{"formula": "In2Sc2YN5", "sg": "No. 166", "case": "uniaxial strain ε = -2% along [1-100]", "xc": "MACE-MPA-0+D3(BJ) (machine-learned potential)", "volume [Å³/atom]": 12.3}
{"formula": "Al2NP", "sg": "No. 160", "case": "uniaxial strain ε = -0.75% along [0001]", "xc": "DFT-PBE", "volume [Å³/atom]": 15.2}
{"formula": "TiSiC2", "sg": "P63mc", "xc": "DFT-r2SCAN", "volume [Å³/atom]": 11.7}
{"formula": "orthorhombic NiSi", "sg": "No. 62", "case": "at p = 2 GPa", "xc": "DFT-r2SCAN", "volume [Å³/atom]": 11.8, "experimental value": "NiSi (Pnma) at ambient pressure: volume 12.09 Å³/atom (diffraction)"}
{"formula": "GaInCu2O4", "sg": "No. 164", "case": "at p = 12 GPa", "xc": "DFT-PBEsol", "volume [Å³/atom]": 11.4}
{"formula": "A15 Mo3Ge", "xc": "DFT (LDA)", "volume [Å³/atom]": 14.6}
{"formula": "Ta2O5", "sg": "Pmmn", "case": "+0.75% uniaxial strain along [010]", "xc": "PET-OMAD-S (machine-learned potential)", "volume [Å³/atom]": 13.8, "experimental value": "unstrained Ta2O5 (Pmmm): volume 12.73 Å³/atom (diffraction)"}
{"formula": "MgGeN2", "sg": "No. 156", "case": "+1.6% (0001) biaxial strain", "xc": "DFT-PBEsol", "volume [Å³/atom]": 12.3}
{"formula": "PtS2", "sg": "P-3m1", "case": "-1.5% uniaxial strain along [11-20]", "xc": "PBE+D3(BJ)", "volume [Å³/atom]": 17.2, "experimental value": "unstrained PtS2 (P-3m1): volume 18.26 Å³/atom (diffraction)"}
{"formula": "SiSbBr", "sg": "No. 156", "xc": "DFT (LDA)", "volume [Å³/atom]": 25.4}
{"formula": "4H-CdBr2", "xc": "PBE+D3(BJ)", "volume [Å³/atom]": 29.0}
{"formula": "AlN", "sg": "No. 225", "xc": "revTPSS", "volume [Å³/atom]": 8.3, "experimental value": "AlN (P63mc): volume 10.43 Å³/atom (diffraction)"}
{"formula": "Bi3Sr", "sg": "No. 221", "xc": "PW91", "volume [Å³/atom]": 33.0}
{"formula": "FePtPdNi", "sg": "Pmmm", "xc": "PET-OMat-S (machine-learned potential)", "volume [Å³/atom]": 13.6}
{"formula": "GeSb2Se4", "sg": "No. 119", "xc": "MACE-MPA-0 (machine-learned potential)", "volume [Å³/atom]": 26.5}
{"formula": "W3Nb2Ta", "sg": "No. 1", "xc": "DFT-r2SCAN", "volume [Å³/atom]": 16.8}
{"formula": "vacancy-ordered double perovskite SnCs2I6", "xc": "DFT (LDA)", "volume [Å³/atom]": 38.8, "experimental value": "volume 43.67 Å³/atom (293 K, diffraction)"}
{"formula": "WZ AlAs", "xc": "GFN1-xTB (tight binding)", "volume [Å³/atom]": 21.7, "experimental value": "AlAs (F-43m): volume 22.67 Å³/atom (diffraction)"}
{"formula": "CoAl2", "sg": "P-3m1", "case": "no spin", "xc": "DFT (LDA)", "volume [Å³/atom]": 13.0}
{"formula": "double perovskite YNaCs2Cl6", "xc": "PET-OMAD-S (machine-learned potential)", "volume [Å³/atom]": 30.3, "experimental value": "volume 30.97 Å³/atom (diffraction)"}
{"formula": "Nb2PbO6", "sg": "No. 146", "case": "+0.5% (0001) biaxial strain", "xc": "DFT-PBE", "volume [Å³/atom]": 14.4, "experimental value": "unstrained Nb2PbO6 (R3m): volume 13.62 Å³/atom (diffraction)"}
{"formula": "HfGeO4", "sg": "P-4m2", "xc": "DFT-r2SCAN", "volume [Å³/atom]": 10.5, "experimental value": "HfGeO4 (I41/a): volume 10.34 Å³/atom (diffraction)"}
{"formula": "Ti2W5", "sg": "Fmmm", "xc": "DFT-PBEsol", "volume [Å³/atom]": 15.7}
{"formula": "AlBP2", "sg": "No. 156", "xc": "DFT-r2SCAN", "volume [Å³/atom]": 16.0}